First-principles data

Cd(OH)F [P2$_1$2$_1$2$_1$]
functional: r²SCAN+rVV10
vertical energy gap from the conduction band edge to the next band up: 4.51 eV
minimum splitting between the top two valence bands near the VBM: 0.00 eV
hole effective mass in the lightest direction: 2.91 m₀
maximum eigenvalue of the hole effective-mass tensor: 4.53 m₀
magnitude of the exchange splitting of the valence band edge: 0.00 eV
vertical energy spacing from the valence band edge to the next band below: 0.04 eV

Hf2RuPdAs2 [I-42d], (101) surface
functional: r2SCAN meta-GGA
remark: may be polar
surface formation energy: 1.8 J/m2

PbSnP$_4$N$_8$ [R3m], silicon on the phosphorus site
functional: r²SCAN+rVV10, against HSE06's band edges
depth of the deepest CTL from the closest band edge: 0.86 eV
dopant acceptor ionization energy E$_A$ − E$_V$: 0.86 eV

Ba$_2$Sc$_8$Co$_3$Ir$_5$ [I4/mmm]
functional: r2SCAN meta-GGA
theoretical bandgap: 0.0 eV

K2CuGaS3 [C2/m]
functional: r²SCANh
theoretical bandgap: 3.4 eV

ThTaMoO$_6$ [Pc]
functional: r²SCAN+U+rVV10
E$_{form}$: -3.1 eV per atom

GdTaO4 [C2/c]
functional: r2SCAN meta-GGA
atomic volume: 13 Å^3/atom
measured: GdTaO4 (P2/c): volume 12.61 Å³/atom (diffraction)

K$_2$H$_2$C(OH)$_2$ [P$\bar{1}$]
functional: r²SCAN+rVV10
remark: with most of the surface rearranged
Wulff-averaged surface energy: 0.23 J/m2
Wulff area ratio A$_{hkl}$/A$_{total}$ for the dominant form: 18 %
particle flatness (Wulff model): 1.01
5 nm particle formation energy: -0.960 eV per atom

NiGaGe [R$\bar{3}$m], (01$\bar{1}$5) face, non-spin-polarized
functional: r2SCAN meta-GGA
work function Φ: 4.6 eV

AgMg6GaSe8 [F-43m]
functional: r2SCAN meta-GGA
theoretical bandgap: 0.6 eV

Ca$_{24}$PdSn$_3$O$_{32}$ [Amm2]
functional: r²SCANh
theoretical bandgap: 2.1 eV

B8 AlAs, (10$\bar{1}$0) face
functional: r2SCAN meta-GGA
work function Φ: 5.4 eV

Ta$_4$RePt$_2$ [P2$_1$/m]
functional: r2SCAN meta-GGA
density ρ: 18.55 g/cm³
ΔE vs. competing phases: 139 meV/atom
cohesive energy (E$_{coh}$): 7.68 eV per atom
N(E$_F$): 0.68 per eV per atom

Ni$_3$Pt$_{13}$Cu$_2$ [P31m]
functional: r2SCAN meta-GGA
atomic volume: 14 Å^3/atom

Ta$_6$RhGa [Pm$\bar{3}$]
functional: r2SCAN meta-GGA
magnetization M: 0.0 Bohr magnetons per atom

Bi$_2$NiO$_6$ [P4$_2$/mnm]
functional: r²SCANh
E$_{form}$: -1.0 eV per atom

TaMo$_3$Au$_2$ [P2$_1$/m], (001) face
functional: r2SCAN meta-GGA
work function Φ: 4.7 eV

PdPtRu$_2$Te$_8$ [P$\bar{1}$]
functional: r²SCAN+rVV10
density ρ: 9.12 g/cm³
ΔE vs. competing phases: 76 meV/atom
cohesive energy (E$_{coh}$): 3.99 eV per atom
N(E$_F$): 0.68 per eV per atom

BaCuGa [C2/m], (100) face
functional: r2SCAN meta-GGA
surface formation energy: 0.7 J/m2

Ti$_3$B$_4$F$_2$ [P$\bar{3}$m1]
functional: r2SCAN meta-GGA
atomic volume: 10 Å^3/atom

BaZr$_2$Si$_2$O [Pmmn]
functional: r2SCAN meta-GGA
density ρ: 5.78 g/cm³
ΔE vs. competing phases: 138 meV/atom
cohesive energy (E$_{coh}$): 5.75 eV per atom
N(E$_F$): 0.55 per eV per atom

InW$_3$O$_6$ [P$\bar{1}$]
functional: r2SCAN meta-GGA
theoretical bandgap: 0.0 eV

K$_2$Ba$_3$Ag$_{18}$ [P6/mmm]
functional: r²SCAN+rVV10
magnetization M: 0.0 Bohr magnetons per atom

K$_2$V$_3$O$_8$ fresnoite
functional: r²SCAN+U
atomic volume: 16 Å^3/atom

AgAuSc2O4 [P-6m2], N on O's site
functional: the study of a defect (r²SCAN, against HSE06's band edges, with one trapped carrier's self-interaction removed)
ΔH$_f$ of the defect at E$_F$ = E$_{VBM}$ + E$_g$/2 in its most favorable growth limit: 4.31 eV

PtTlPb [P4/mbm], (110) face
functional: r²SCAN+rVV10
surface formation energy: 0.7 J/m2

ordered CsIn$_{0.5}$Ga$_{0.5}$F$_3$ [Fm$\bar{3}$m], gap: HSE06
functional: the Bethe-Salpeter equation (on r²SCAN's bands, from HSE06's gap)
energy of the lowest optically active exciton (with E$_g$ from HSE06): 4.08 eV

Ag3VO4 [C2/c]
functional: HSE06 hybrid DFT
theoretical smallest direct gap: 2.46 eV

ordered Ta$_{0.5}$Nb$_{0.5}$ [P4$_2$/mmc], (100) face
functional: r2SCAN meta-GGA
surface formation energy: 2.5 J/m2

HfTi$_2$CN$_2$ [C2/m]
functional: r2SCAN meta-GGA
E$_{form}$: -1.7 eV per atom

ThCd$_3$P$_2$Se$_2$ [R3m], elements: metals
functional: r²SCAN+rVV10
lowest formation energy of an A$_B$ + B$_A$ antisite defect pair: 1.29 eV

Sr$_3$SnO [P6$_3$/mmc]
functional: r2SCAN meta-GGA
magnetization M: 0.0 Bohr magnetons per atom